DFT results

C8H12P4 (space group #2) (pressurized to 3 GPa) was studied in rVV10, where its distance from carbon to the furthest atom in its first coordination sphere equals 1.559 angstrom and its relative volume variation equals -15.59 %.
C16H24I4CuN2 (space group C2) was studied in rVV10, where its mean atomic volume equals 12.2 A^3/atom.
CoGe2Ni2W (space group #99) was studied in GGA-PBEsol, where its magnetic moment equals 0.11 μB per atom.
C8H9BrN2O3 (space group P-1) was studied in r2SCAN+D3(BJ) (remark: doubtful), where its electron effective mass equals 3.93 mₑ.
YAg2Ga2 (space group I4/mmm) (at 10 GPa) was studied in r²SCAN, where its a-axis lattice constant equals 4.126 angstrom, its cell parameter along the c axis equals 10.50 angstrom, its mass per unit volume equals 8.248 g cm⁻³, its mean NN distance equals 2.566 angstrom, its shortest Ag–neighbor distance in the first coordination shell equals 2.533 angstrom and its distance from silver to the furthest atom in its first coordination sphere equals 2.533 angstrom.
Within SevenNet-0 (machine-learned potential), Cs2F5NaNbO (space group #107) (uniaxial [110] strain of -0.5%) is found to have a mean atomic volume of 18.1 A^3/atom.
Within r²SCAN, Mo6Nb2Ta (space group #12) is found to have a mean atomic volume of 16.4 A^3/atom.
Within evGW0@PBEsol, Ca2SnTe3 (space group #164) is found to have a theoretical band gap of 1.95 eV.
RhNi (space group I41/amd) was studied in PBEsol+DMFT, where its largest lasting magnetic moment of any d shell in the paramagnetic regime equals 0.203 Bohr magnetons, its instantaneous d-shell moment (maximum over sites) equals 1.277 Bohr magnetons and its quasiparticle mass renormalization equals 1.567.
AsCrMg2O6 (space group #63) was studied in r²SCAN, where its max. atomic spin moment m_s equals 2.870 Bohr magnetons.
Within GGA-PBEsol, Sc2Bi4O9 (space group C2/m) is found to have a ΔH_f of -1.93 eV per atom.
When Li3NbO4 (I-43m) is measured, the volume is 9.30 Å³/atom (295 K, diffraction). cation-ordered rock-salt lithium orthoniobate was studied in r2SCAN+rVV10, where its mean atomic volume equals 9.1 A^3/atom.